We ran HSEsol on Ag4Cu4Al8Te15Se [P1] and found that its atomic volume is 27.9 Å^3/atom.

We ran DFT (r2SCAN) on vanadium(II) selenide [Pnma] (no spin) and found that its atomic volume is 15.9 Å^3/atom. In experiments on VSe (P63/mmc), the volume is 16.59 Å³/atom (diffraction).

When TbTi2Ga4 [I4/mmm] is calculated with DFT (r2SCAN), the atomic volume is 17.7 Å^3/atom.

We ran r2SCAN+U on lutetium indium tungsten oxide (Lu7InW8O32) [C2] and found that its atomic volume is 11.8 Å^3/atom.

We ran DFT (r2SCAN) on L12 TiCo3 [Pm-3m] and found that its atomic volume is 11.5 Å^3/atom. When TiCo3 (Pm-3m) is measured, the volume is 11.38 Å³/atom (diffraction).

When MgNi2O3 [Immm] is calculated with r2SCAN+U, the atomic volume is 9.2 Å^3/atom.

When Zr4Co4Si7 [I4/mmm] is calculated with DFT (r2SCAN), the atomic volume is 13.9 Å^3/atom.

When the Zr-Cr-Fe compound Zr2CrFe3 [Pm] is calculated with DFT (r2SCAN), the atomic volume is 15.2 Å^3/atom.

When weberite-type La3TaO7 [Cmcm] is calculated with DFT (r2SCAN), the atomic volume is 15.0 Å^3/atom.

When the Fe-Co compound Fe2Co [Cmcm] is calculated with DFT (r2SCAN), the atomic volume is 11.5 Å^3/atom.

We ran DFT (r2SCAN) on SrLaN2 [C2/m] and found that its atomic volume is 19.9 Å^3/atom.

When calcium aluminum oxide (Ca6Al2O) [C2/m] is calculated with DFT (r2SCAN), the atomic volume is 26.7 Å^3/atom.

We ran r2SCAN+rVV10 on Ag2HgSiSe4 [Pmn2_1] and found that its atomic volume is 25.3 Å^3/atom.

We ran r2SCAN+rVV10 on Hg8Cd7IrTe8Se8 [P1] and found that its atomic volume is 30.8 Å^3/atom.

We ran r2SCAN+rVV10 on Pb4SeCl6 [Cm] and found that its atomic volume is 26.7 Å^3/atom.

When the Nd-Ni-Ga compound NdNiGa2 [Cmmm] is calculated with BEEF-vdW, the atomic volume is 19.5 Å^3/atom. When NdNiGa2 (Cmmm) is measured, the volume is 19.02 Å³/atom (diffraction).

We ran r2SCAN+rVV10 on lithium scandium iodide (Li3ScI6) [C2] and found that its atomic volume is 31.4 Å^3/atom.

When Sb4SiSe7 [P-3m1] is calculated with HSE06+D3, the atomic volume is 24.3 Å^3/atom.

When magnesium indium nitride (MgIn2N2) [R-3m] is calculated with r2SCAN+rVV10, the atomic volume is 14.4 Å^3/atom.

We ran DFT (r2SCAN) on Ga4GeSb2Te [I-42m] and found that its atomic volume is 27.7 Å^3/atom.

When barium chromium fluoride (BaCrF5) [P2_12_12_1] is calculated with r2SCAN+U, the atomic volume is 14.0 Å^3/atom.

We ran r2SCAN+D4 on tantalum niobium sulfide (TaNbS4) [Pmmn] and found that its atomic volume is 19.8 Å^3/atom.

When gadolinium vanadium nitride (Gd3V2N6) [I4/mmm] is calculated with DFT (r2SCAN), the atomic volume is 12.5 Å^3/atom.

When the Gd-Co-Ga compound GdCoGa2 [Cmmm] is calculated with BEEF-vdW, the atomic volume is 18.7 Å^3/atom.

When magnesium hafnate [I4/mcm] is calculated with hybrid DFT (HSE06), the atomic volume is 12.2 Å^3/atom.

We ran DFT (r2SCAN) on the Sc-Mg compound Sc2Mg [Cmcm] and found that its atomic volume is 24.0 Å^3/atom.

We ran DFT (r2SCAN) on the Ir-Al compound Ir3Al5 [C2/c] and found that its atomic volume is 14.6 Å^3/atom.

When BeIn2SiN4 [I-42m] is calculated with DFT (r2SCAN), the atomic volume is 11.7 Å^3/atom.

When ZnAs2 [P-3m1] is calculated with r2SCAN+rVV10, the atomic volume is 18.6 Å^3/atom. Experiment gives ZnAs2 (P21/c) a volume of 23.29 Å³/atom (diffraction).

We ran rev-vdW-DF2 on hafnium selenide (Hf3Se2) [I4/mmm] and found that its atomic volume is 21.0 Å^3/atom.

We ran DFT (r2SCAN) on the W-Ir compound WIr7 [Fm-3m] and found that its atomic volume is 14.3 Å^3/atom.

We ran r2SCAN+rVV10 on TbAs3S6 [P2_1/m] and found that its atomic volume is 22.4 Å^3/atom.